DFT results

Calculations on a neutral Br vacancy (1-fold site) in NbOBr3 (P-421m) (40-atom cell, from the pure elements) with vdW-DF-C09 (remark: doubtful: it includes the strain energy of another functional's geometry) yield an energy of formation of 2.48 eV.
Calculations on rhombohedral CdSnCl₆ (R3̄, No. 148) with MACE-MPA-0 (machine-learned potential) yield an average volume per atom of 27.1 Å³ per atom.
With HSE, we obtain for a slab cut parallel to the (100) plane of Y₄Ru₃Ni (about 7 Å thick ({110} on the underlying cubic axes)) a theoretical E_gap of 0.00 eV.
Calculations on Ti2RhSi2 (C2/m) with GGA-PBEsol yield a density of electronic states g(E) within roughly 0.2 eV on either side of the Fermi level of 0.679 states/eV per atom.
Calculations on cubic MgYCu₄ (F4̄3m, No. 216) with SevenNet-l3i5 (machine-learned potential) yield an average volume per atom of 15.7 Å³ per atom.
Calculations on Zn substituting for Fe (next to 2 Fe and 10 Mn) in Mn13Fe3 (Amm2) (1 in 6) with r²SCAN (remark: doubtful: two programs disagree under PBEsol) yield a substitution energy of 3.41 eV.
Calculations on neutral C in an interstitial position (Cᵢ) in orthorhombic NbTi₅Si₆ (Immm, No. 71) (24-atom cell) with HSE yield a density of electronic states g(E) within roughly 0.4 eV on either side of the Fermi level of 0.413 states/eV per atom.
Calculations on a neutral Cr vacancy (site 3 of 3) in CsCr5S8 (C2/m) (28-atom cell) with PBEsol+DMFT (remark: not the ground state) yield a largest lasting magnetic moment of any d shell in the paramagnetic regime of 3.054 Bohr magnetons and a max. instantaneous d moment of 3.289 Bohr magnetons.
With r²SCAN, we obtain for tetragonal Sr₄Zn₄Bi₃AsF₄ (I4mm, No. 107) a ΔE_mix vs. P4/nmm SrZnBiF and P4/nmm SrZnAsF of 11.29 meV per atom.
With r²SCAN, we obtain for a neutral vacancy on the Cd sublattice (V(Cd)) (site 5 of 8) in trigonal Cd₈S₃Se₅ (P3m1, No. 156) (48-atom cell) a mean outward displacement of first-shell atoms from the defect site of -0.170 Å and a largest displacement magnitude among host-lattice atoms of 0.208 Å.
Calculations on the tetragonal CaMgSb (1 0 0) surface (I4/mmm, No. 139) (6.6 Å film) with HSE yield a density of electronic states g(E) within roughly 0.2 eV on either side of the Fermi level of 0.318 states/eV per atom.
With GGA-PBEsol, we obtain for neutral O in an interstitial position (Oᵢ) in orthorhombic Zn₆SSe₅ (Pmm2, No. 25) (24-atom cell, from the pure elements) an energy of formation of 0.01 eV.
With BEEF-vdW, we obtain for the (110) surface of MgSc3In (Cmcm) (9.1 Å film) (remark: doubtful: it includes the strain energy of another functional's geometry) a surface energy σ of 1.32 J m-2.
With HSE, we obtain for the (100) surface of Pd4Cu3In2 (C2/m) (8.0 Å film) (remark: doubtful: it includes the strain energy of another functional's geometry) a surface energy σ of 1.37 J m-2.
With r²SCAN, we obtain for Cl at the S position (Cl(S)) (site 4 of 5) in rhombohedral Cd₂Zn₅S₅Se₂ (R3m, No. 160) (1 in 15) an a of 3.956 Å, a cell length c of 69.17 Å, an average distance from the impurity site to the 4 nearest atoms of 2.664 Å and a lattice volume change on a per-atom basis of 1.237 %.
Calculations on the (010) surface of InGa3P2As2 (Cm) (4.0 Å film) with GGA-PBEsol yield a surface energy σ of 0.58 J m-2.
With PET-OMAD-S (machine-learned potential), we obtain for a neutral vacancy on the Mg sublattice (v(Mg)) in tetragonal MgV₂Ga₄ (I4/mmm, No. 139) (28-atom cell, from the pure elements) an energy of formation of 0.55 eV.
With PET-OMAD-S (machine-learned potential), we obtain for the trigonal BaSr (101̄0) surface (P3̄m1, No. 164) (7.4 Å film) a surface energy σ of 0.26 J m-2.
With GGA-PBEsol, we obtain for the monoclinic PtGeSb (0 0 1) surface (P2₁/c, No. 14) (8.8 Å film) an E_vac − E_F of 4.72 eV.
With GGA-PBEsol, we obtain for Ge at the Si position (Ge(Si)) (next to 4 Mo, 1 Si and 4 Ti) in monoclinic Ti₂Mo₃Si₄ (P2₁/c, No. 14) (1 in 16) a density of electronic states g(E) within roughly 0.4 eV on either side of the Fermi level of 0.711 states/eV per atom.
Calculations on an atomically thin sheet of monoclinic GeSeTe (C2/m, No. 12) (1 layer) with r²SCAN+D3(BJ) yield an average distance from each atom to its closest neighbor of 2.474 Å, a geometric thickness (center to center of the outermost atoms) of 5.704 Å, an a of 3.570 Å and a cell length b of 6.497 Å.
With GGA-PBEsol, we obtain for the orthorhombic Co₃Ga₂Ge₂ (1 0 0) surface (Immm, No. 71) (9.7 Å film) an E_vac − E_F of 4.78 eV.
With MACE-MPA-0 (machine-learned potential), we obtain for monoclinic Pb₃S₂Br₂ (C2/m, No. 12) a lowest zone-center optical phonon frequency (negative if imaginary) of 23.49 1/cm.
Calculations on alpha-lead(IV) oxide (Pbcn, No. 60) with GGA-PBEsol yield an a of 5.066 Å, a cell length b of 5.932 Å and a cell length c of 5.478 Å. Measurements on it find a = 4.947, b = 5.951, c = 5.497 Å (diffraction, on the paper's own axes).
With r²SCAN, we obtain for the orthorhombic Ta₂WMo₂ (0 1 0) surface (Fmm2, No. 42) (9.1 Å film) a surface energy σ of 2.87 J m-2.
Calculations on cubic TiTaNbIr (F4̄3m, No. 216) with GGA-PBEsol yield a lowest zone-center optical phonon frequency (negative if imaginary) of 157.2 1/cm.
Calculations on Cu at the Rh position (Cu(Rh)) in tetragonal RhZn₂Ga (P4/mmm, No. 123) (1 in 8) with r²SCAN+SOC yield a density of electronic states g(E) within roughly 0.4 eV on either side of the Fermi level of 0.335 states/eV per atom.
Calculations on CaHSBr (P63mc) with PET-OMAD-S (machine-learned potential) yield an average volume per atom of 24.5 Å³ per atom.
With HISS, we obtain for orthorhombic Y₃ScGe₈ (C222, No. 21) a density of electronic states g(E) within roughly 0.4 eV on either side of the Fermi level of 0.305 states/eV per atom.
Calculations on the orthorhombic TiPt₄ (1 0 0) surface (Imma, No. 74) (7.9 Å film) with vdW-DF-cx (remark: doubtful: it includes the strain energy of another functional's geometry) yield a surface energy σ of 2.71 J m-2.
With mBEEF, we obtain for orthorhombic InAl₃P₃As (Amm2, No. 38) a theoretical widest band gap in the vicinity of the Fermi level of 1.446 eV and a theoretical energy of the lowest unoccupied state relative to the highest occupied state of 1.446 eV.
Calculations on N at the O position (N(O)) (site 3 of 4) in monoclinic Bi₂GeO₅ (Cm, No. 8) (1 in 20) with GGA-PBEsol yield an a of 7.521 Å, a cell length b of 8.218 Å, a cell length c of 5.592 Å, an average distance from the impurity site to its closest neighbour of 1.825 Å and a lattice volume change on a per-atom basis of 0.241 %.